Simulation summary

r2SCAN meta-GGA predicts that the (100) face of Ga6P3Sb2As (C2, No. 5) (12.3 Å film) has an ionization potential of 5.1 eV.

revPBE+D3(BJ) gives the (010) surface of AlGa5P6 (Cm) (17.5 Å film) (remark: doubtful: it includes the strain energy of another functional's geometry) a surface energy γ of 1.1 J/m2.

rev-vdW-DF2 gives α-GeSe (Pnma) a unit cell dimension a of 10.97 Å, a lattice constant b of 3.884 Å, a c-axis lattice parameter of 4.390 Å, a crystal density of 5.382 g/cm^3, an average nearest-neighbour interatomic distance of 2.589 Å and a mean interlayer spacing ⟨d⟩ of 5.487 Å. As measured, it has a = 10.842, b = 3.839, c = 4.395 Å (295 K, powder XRD, on the paper's own axes) and a density of 5.6 g/cm³.

DFT (PBE) gives InMo3 (Fm-3m) an incompressibility of 202 GPa.

optB88-vdW predicts that a sheet of graphite (C) (P63/mmc) (2 layers) (remark: doubtful) has an electron work function of 4.4 eV. When C (graphene monolayer, P63/mmc) is measured, the work function is 4.4 eV (monolayer, UPS).

r2SCAN meta-GGA predicts that a 2D slab of GeBiSbTe4 (R3m, No. 160) (2 layers) (remark: doubtful) has an ionization potential of 4.1 eV.

DFT (PBEsol) gives ScInGa2O6 (P-3m1, No. 164) a theoretical widest band gap in the vicinity of the Fermi level of 2.102 eV and a theoretical energy gap between occupied and unoccupied states of 2.102 eV.

HSEsol predicts that the (11-20) face of Al3NPAs (P3m1, No. 156) (7.3 Å film) has a theoretical bandgap energy of 2.1 eV.

rSCAN gives neutral As on the Ga site (As_Ga) (next to 3 As and 1 P) in CuPt-ordered Ga2PAs (R3m, No. 160) (28-atom cell, from the pure elements) (remark: doubtful: it includes the strain energy of another functional's geometry) a ΔEf of 2.5 eV.

LAK gives neutral Ge on the Si site (Ge_Si) (next to 3 Ge, 2 Si and 5 W) in W2GeSi3 (Amm2, No. 38) (36-atom cell, from the pure elements) (remark: doubtful: it includes the strain energy of another functional's geometry) a ΔEf of 0.7 eV.

DFT-LDA gives InNbP2Br2 (Pm, No. 6) (remark: doubtful: it includes the strain energy of another functional's geometry) a ΔEf of -0.5 eV per atom.

DFT (PBE) predicts that the (010) face of ScGaN2 (Pmmn, No. 59) (9.0 Å film) has an ionization potential of 4.2 eV.